Calculated properties

According to HSE06, pyrochlore Dy2Zr2O7 (remark: 4f levels left out) has a calculated E_g (direct) of 4.46 eV and a calculated E_g (with SOC) of 4.41 eV. In experiments on Li2MgGeO4 (Pmn21), the band gap is 5.47 eV (orthorhombic Pmn2_1, powder, 300 K, diffuse reflectance spectroscopy). According to HSE06, orthorhombic Li2MgGeO4 (space group Pmn21) has a calculated E_g (direct) of 5.81 eV. According to r2SCANh, rhombohedral Rb2Ta4O11 (space group R-3c) has a calculated E_g (direct) of 4.76 eV, a calculated E_g (with SOC) of 4.46 eV, a theoretical density of 8.32 g/cm^3 and an E_hull (compound itself excluded from the hull) of -9 meV/atom. According to HSE06, tetragonal SrLa2Te4 (space group I-42d) has a calculated E_g (direct) of 1.92 eV.